Calculated properties

## Ta<sub>4</sub>O<sub>5</sub>S<sub>5</sub> (No. 2)
MACE-MPA-0 (machine-learned potential) results
remark: doubtful: it relaxed to a cell whose proportions differ from the given one's by over 8%
V/N: 23.1 Å³/atom

## CoNi<sub>3</sub> (No. 139), +1% [001] uniaxial strain
MACE-MPA-0 (machine-learned potential) results
V/N: 11.0 Å³/atom

## ε1-Cu3Ge (Pmmn)
DFT-PBEsol results
density of states N(E) averaged over approximately E<sub>F</sub> ± 0.2 eV: 0.276 states/eV per atom

## NaLiSe (No. 216)
GLLB-SC results
average electron effective mass: 0.32 m_e

## In<sub>5</sub>GaTe<sub>2</sub>Se<sub>4</sub> (No. 156), +1.5% [11-20] uniaxial strain
HSE06@PBE results
remark: doubtful: the gap is so narrow that the bands may be crossed or inverted
computed bandgap energy: 0.03 eV

## MgZnCl4 (P-4m2), +2% uniaxial strain along [110]
DFT (LDA) results
hole effective mass (harmonic mean over directions): 1.639 m_e
elastic strain energy: 0.326 meV atom⁻¹
uniaxial tensile stress (negative in compression): 0.244 GPa

## MgScLuO<sub>4</sub> (No. 39), under 6 GPa pressure
DFT-PBE results
a: 5.395 Å
ρ<sub>calc</sub>: 6.388 g/cc
average nearest-neighbour interatomic distance: 1.986 Å

## Sn<sub>3</sub>Se<sub>4</sub>S<sub>2</sub>, two-dimensional (2D) nanosheet, -1% in-plane uniaxial strain perpendicular to the shortest lattice vector
DFT-r2SCAN results
EA: 5.21 eV

## Lu<sub>2</sub>CoTiO<sub>6</sub> (No. 225)
DFT-r2SCAN results
computed bandgap energy: 0.00 eV

## Zn<sub>3</sub>BiPAs<sub>2</sub> (No. 187)
PBE+D3 results
remark: doubtful: it includes the strain energy of another functional's geometry
enthalpy of formation: 0.16 eV atom⁻¹

## Nb<sub>2</sub>MoO<sub>6</sub> (No. 136)
PET-OMat-S (machine-learned potential) results
remark: doubtful: it relaxed to a cell whose proportions differ from the given one's by over 8%
lowest optical phonon frequency at Γ (imaginary shown as negative): 68.30 1/cm

## Ge<sub>9</sub>Si<sub>5</sub> (No. 160)
DFT-PBEsol results
average electron effective mass: 0.25 m_e

## Ge5SiN8 (I-4), +1% biaxial strain in the (001) plane
DFT-r2SCAN results
elastic strain energy: 2.104 meV atom⁻¹
mean in-plane stress σ<sub>∥</sub> (positive = tensile): 3.034 GPa

## Ti2TaNbN4 (P2/m)
DFT-PBE results
smallest first-neighbour distance of titanium: 2.125 Å
maximum distance from Ti to its first-shell neighbors: 2.149 Å

## fcc Ta
DFT-PBE results
V/N: 18.9 Å³/atom
observed: Ta (P-421m): volume = 18.41 Å³/atom (diffraction)

## corundum-type Mn<sub>2</sub>O<sub>3</sub>
DFT-PBEsol results
remark: not the ground state
ρ<sub>calc</sub>: 5.594 g/cc
average nearest-neighbour interatomic distance: 1.944 Å
a: 4.899 Å
c: 13.53 Å
shortest interatomic distance involving Mn: 1.944 Å
observed: a = 5.04, c = 14.12 Å (corundum); Mn2O3 (cubic, Ia-3): density = 4.81 g/cm³

## TiO<sub>2</sub>, two-dimensional (2D) nanosheet
DFT (LDA) results
remark: without LO-TO splitting
highest-frequency Γ mode without LO–TO splitting: 646 1/cm

## cubic PbTiO3 (Pm-3m), started as Pmmm
DFT-r2SCAN results
computed bandgap energy: 1.90 eV

## AlN
PBE+D3(BJ) results
V/N: 10.4 Å³/atom
observed: volume = 10.43 Å³/atom (diffraction)

## Mn<sub>3</sub>Pt<sub>3</sub>Ni<sub>2</sub> (No. 99)
DFT-PBE results
remark: not the ground state
density of states N(E) averaged over approximately E<sub>F</sub> ± 0.2 eV: 0.892 states/eV per atom
electron spin polarization in an energy window around E<sub>F</sub>: 1.25 %
maximum local spin moment: 3.645 μ_B

## ordered Sn<sub>0.5</sub>Ge<sub>0.5</sub>O (No. 129)
DFT (LDA) results
remark: doubtful: it includes the strain energy of another functional's geometry
enthalpy of formation: -1.44 eV atom⁻¹

## Fe<sub>3</sub>Pt<sub>3</sub>PdNi<sub>5</sub> (No. 6), +0.5% [100] uniaxial strain
DFT-r2SCAN results
net magnetization: 1.29 Bohr magnetons per atom

## MoPt (No. 123)
EAM (force field) results
lowest optical phonon frequency at Γ (imaginary shown as negative): 101.4 1/cm

## W2Ag (Fmmm), -1.5% uniaxial strain along [100]
PBE+SOC results
density of states N(E) averaged over approximately E<sub>F</sub> ± 0.2 eV: 0.685 states/eV per atom
⟨v<sub>F</sub>⟩: 4.623 10⁵ m/s